{"formula": "InBiSnTe4", "sg": "R3m", "xc": "rev-vdW-DF2", "volume [Å³/atom]": 32.7}
{"formula": "Cd2Mg3O5", "sg": "R-3m", "xc": "DFT-PBE", "remark": "doubtful: it includes the strain energy of another functional's geometry", "energy of formation [eV/atom]": -1.91}
{"formula": "NbTaK2O6", "sg": "P4mm", "case": "(001)-plane biaxial strain: -1%", "xc": "revPBE", "remark": "doubtful", "mean electron mass [m_e]": 0.43}
{"formula": "AlCu2ScO4", "sg": "P312", "xc": "DFT-PBEsol", "remark": "doubtful", "mean electron mass [m_e]": 0.67}
{"formula": "GeSi2N4", "sg": "P21/m", "case": "+0.8% biaxial strain in the (001) plane", "xc": "DFT-PBE", "lattice constant a [Å]": 7.852, "lattice constant b [Å]": 3.006, "lattice constant c [Å]": 7.800, "density [g/cm³]": 3.849, "mean distance to the nearest neighbour [Å]": 1.760, "shortest distance from N to its first shell of neighbours [Å]": 1.740}
{"formula": "Zr2Ba2Se3Te3", "sg": "Amm2", "xc": "vdW-DF-cx", "density of states within about 0.2 eV of the Fermi level [states/eV per atom]": 0.237}
{"formula": "MnBN2", "sg": "P-6m2", "xc": "rev-vdW-DF2", "density [g/cm³]": 3.134, "mean distance to the nearest neighbour [Å]": 1.629, "lattice constant a [Å]": 2.822, "lattice constant c [Å]": 7.202, "mean distance from the Mn site to its 3 nearest neighbours [Å]": 1.629}
{"formula": "YKS2", "sg": "R-3m", "xc": "PBE0@PBE", "calculated band gap [eV]": 4.15, "lab value": "YKS2 (R-3m): band gap = 4.01 eV (doped, band edge in photoluminescence excitation)"}
{"formula": "NbOBrI", "case": "2D form, both in-plane lattice constants changed by +3%", "xc": "DFT-PBEsol", "calculated band gap [eV]": 1.04}
{"formula": "Mg2AsCl", "sg": "P3m1", "case": "+1.2% biaxial strain in the (0001) plane", "xc": "MACE-MPA-0+D3(BJ) (machine-learned potential)", "lowest optical phonon at the zone centre (negative if imaginary) [cm⁻¹]": 81.29}
{"formula": "KLiTa2O6", "sg": "R3", "xc": "MACE-MPA-0 (machine-learned potential)", "volume [Å³/atom]": 12.9}
{"formula": "magnesium monosulfide", "sg": "P6_3mc", "case": "uniaxial ε_[1-100] = -1.5%, ε⊥ = 0", "xc": "DFT-PBE", "mean electron mass [m_e]": 0.26}
{"formula": "Ag", "sg": "Fm-3m", "xc": "CHGNet 0.3.0 (machine-learned potential)", "longitudinal speed of sound in a polycrystal [km/s]": 3.110, "transverse speed of sound in a polycrystal [km/s]": 1.300, "elastic Debye temperature [K]": 167.2, "lab value": "longitudinal speed of sound = 3640 m/s, transverse speed of sound = 1.61 km/s (isotropic), Debye temperature = 215 K (representative value)"}
{"formula": "Al3Cu2Rh", "sg": "Fmm2", "xc": "DFT-PBEsol", "energy of formation [eV/atom]": -0.29}
{"formula": "rocksalt hafnium(IV) carbide", "sg": "Fm-3m", "xc": "vdW-DF-cx", "volume [Å³/atom]": 12.4}
{"formula": "SnCd2MgO4", "sg": "Amm2", "case": "uniaxial ε_[010] = +2%, ε⊥ = 0", "xc": "PBE+D3(BJ)", "hole mass (harmonic mean over directions) [m_e]": 0.766, "energy relative to the unstrained cell [meV/atom]": 0.301, "uniaxial stress, positive in tension [GPa]": 1.624}